{"formula": "MoN (molybdenum mononitride)", "sg": "P6₃/mmc", "case": "+0.8% biaxial strain in the (0001) plane", "xc": "PET-OMAD-S (machine-learned potential)", "cell volume per atom [Å3/atom]": 9.9, "experiment": "unstrained MoN (P63mc): volume 10.01 Å³/atom (diffraction)"}
{"formula": "TiOF₂ (titanium oxydifluoride)", "sg": "P4/mmm", "case": "at 3 GPa", "xc": "GW (G0W0@LDA)", "calculated lowest direct bandgap [eV]": 4.254}